Computed values

## MgCdIn4O8 in F-43m
PET-MAD-S 1.6 (machine-learned potential) results
bulk modulus: 146 GPa

## InSbSe3 in Cmc21, [100] axis strained uniaxially by -3%
r²SCAN+D3(BJ) results
longest distance from Se to its first shell of neighbours: 3.123 Å
mean transverse strain: 1.240 %

## Ba3Lu4O9 in R3, [1-100] axis strained uniaxially by +0.75%
HSE06 results
theoretical band gap: 4.98 eV
experiment: unstrained Ba3Lu4O9 (R3): band gap = 5.64 eV (powder, diffuse reflectance)

## Zr2CoSi2 in C2/m, +0.8% uniaxial strain along [010]
PET-MAD-S 1.6 (machine-learned potential) results
energy relative to the unstrained cell: 0.468 meV/atom
uniaxial stress, positive in tension: 1.193 GPa

## LiCu3TiTe4 in P-43m, (111) in-plane biaxial strain of +3%
PET-MAD-S 1.6 (machine-learned potential) results
remark: without LO-TO splitting
highest zone-center phonon frequency: 292 cm⁻¹

## Sc3SbTe2 in Immm
PET-OMAD-S (machine-learned potential) results
lowest optical phonon at the zone centre (negative if imaginary): 52.62 cm⁻¹

## CuSnBi in F-43m
LDA results
volume: 23.0 Å³ per atom

## NbGe2 in I4/mmm, keeping the VGe2 lattice
HISS+SOC results
lowest optical phonon at the zone centre (negative if imaginary): 213.5 cm⁻¹

## Al7PAs6 in R3m
PBEsol results
bulk modulus: 74 GPa

## CrN in P-62m
r²SCAN-L results
density of states within about 0.2 eV of the Fermi level: 0.540 states/eV per atom
spin polarisation near the Fermi level: 66.59 %
largest spin moment on one atom: 1.322 μB
experiment: CrN (orthorhombic antiferromagnetic, Pnma): ordered moment = 2.36 μB (for Cr, neutron diffraction)

## Ti6O in Cmmm
r²SCAN results
density of states within about 0.2 eV of the Fermi level: 0.704 states/eV per atom

## La2Co4SiGe3 in Amm2
r²SCAN results
volume: 16.8 Å³ per atom